crystal, space group, case, method, remark, result, experimental value
manganese monosilicide (MnSi), "P63/mmc, no. 194", -, PBE, -, mass per unit volume 4.030 g/cm³; mean distance to the closest neighbouring atom 2.310 Å; a 4.135 Å; lattice constant c 4.621 Å; shortest interatomic distance involving Mn 2.310 Å, MnSi (P213): density 5.9 g/cm³ (given as specific gravity)
zirconium diselenide (ZrSe2), "Fm-3m, no. 225", -, PBE+D3(BJ), -, mean Fermi velocity ⟨vF⟩ 3.349 10⁵ m/s; structural energy difference relative to the P42/nmc form 56.40 meV atom⁻¹, -
ordered Hg0.5Mg0.5S0.75Se0.25, "P3m1, no. 156", -, PBE, -, enthalpy of formation -0.74 eV atom⁻¹, -
WVSi2, Pmm2, +3.6% biaxial strain in the (010) plane, PBE, -, density of states within about 0.2 eV of the Fermi energy 0.626 states/eV per atom; mean Fermi velocity ⟨vF⟩ 3.445 10⁵ m/s; E_strain 15.43 meV atom⁻¹; mean in-plane stress σ∥ (positive = tensile) 5.160 GPa, -
MgZnO2, Pmn21, -, PBE, -, a 3.271 Å; b lattice parameter 6.509 Å; lattice constant c 4.614 Å; mass per unit volume 4.114 g/cm³; mean distance to the closest neighbouring atom 1.990 Å; shortest interatomic distance involving Zn 2.004 Å, -
GaC, P63/mmc, on the lattice of NbC, WC, -, density of states within about 0.2 eV of the Fermi energy 0.475 states/eV per atom; mean Fermi velocity ⟨vF⟩ 6.072 10⁵ m/s, -
ordered TlCl0.5I0.5, "Amm2, no. 38", under biaxial strain of -1.6% in the (001) plane, rev-vdW-DF2, -, volume per atom 34.6 Å³/atom, -
double perovskite BYNO, -, "[110], [001] shear strain component = +5.4%", HSE06@PBE, -, computed band gap 4.70 eV, "unstrained Ba2YNbO6 (Fm-3m): band gap 3.8 eV (powder, diffuse reflectance)"
Ag3LaBa2O7, "Pmmm, no. 47", -, PET-OMat-S (machine-learned potential), -, volume per atom 16.4 Å³/atom, -
4H-zinc sulfide, -, -, LDA, -, effective mass of electrons 0.17 m_0, ZnS (phase not stated): electron mass 0.28 m_e (300 K)
MoReO6, "Cmmm, no. 65", -, PBE, -, a 7.393 Å; b lattice parameter 12.82 Å; lattice constant c 7.589 Å; mass per unit volume 5.237 g/cm³; mean distance to the closest neighbouring atom 1.886 Å, -
SnSSe, P3m1, P3m1 order with 10% unlike pairs, r2SCAN+D3(BJ), doubtful: it includes the strain energy of another functional's geometry, enthalpy of formation -0.51 eV atom⁻¹, -
HfZrSn2Se8, -, sheet, r2SCAN, -, valence band maximum below the vacuum level 6.21 eV, -
NiCoRu, "P21/m, no. 11", under biaxial strain of +0.5% in the (100) plane, CHGNet 0.3.0 (machine-learned potential), -, volume per atom 12.0 Å³/atom, -
Ni5PtFe4, "P2/m, no. 10", "under biaxial strain of -4.5% in the (100) plane, other dimensions fixed", PBEsol, -, mean distance to the closest neighbouring atom 2.374 Å; shortest Ni–neighbor distance in the first coordination shell 2.343 Å; longest Ni bond length in the first coordination shell 2.569 Å, -
Mg4Zn3O7, R-3m, -, SevenNet-l3i5 (machine-learned potential), -, volume per atom 9.9 Å³/atom, -
Cr5Ca6O15, "P1, no. 1", -, r2SCAN, -, maximum local spin moment 2.690 Bohr magnetons, -
wurtzite HgTe, P63mc, -, Stillinger-Weber (force field), -, lowest optical phonon frequency at Γ (imaginary shown as negative) 37.86 1/cm, -
Cs2MoCl6, Fm-3m, -, MACE-MPA-0 (machine-learned potential), -, "aggregate compressional wave velocity VP 1.831 km s⁻¹; speed of sound (shear waves, polycrystal) 1.058 km s⁻¹; Debye temperature (elastic) 107.1 K", -
B1 cadmium sulfide, -, -, TPSS, -, computed Eg (direct) 2.070 eV, CdS (P63mc): band gap 2.45 eV (298 K)
CdH2O2, -, sheet, HSE06@PBE, -, CBM depth below vacuum 1.98 eV, -
WSnO5, "Pm, no. 6", under biaxial strain of +1% in the (001) plane, GW (G0W0@PBE), -, computed Eg (direct) 2.124 eV, -
Mn2Rb3O4, "Cmcm, no. 63", -, PBE+U, -, maximum local spin moment 3.680 Bohr magnetons, -
MnFeNi6, P4/mmm, at 2.5 GPa, PBEsol, -, density of states within about 0.4 eV of the Fermi energy 0.901 states/eV per atom; spin polarization around the Fermi energy -18.44 %; maximum local spin moment 3.148 Bohr magnetons, -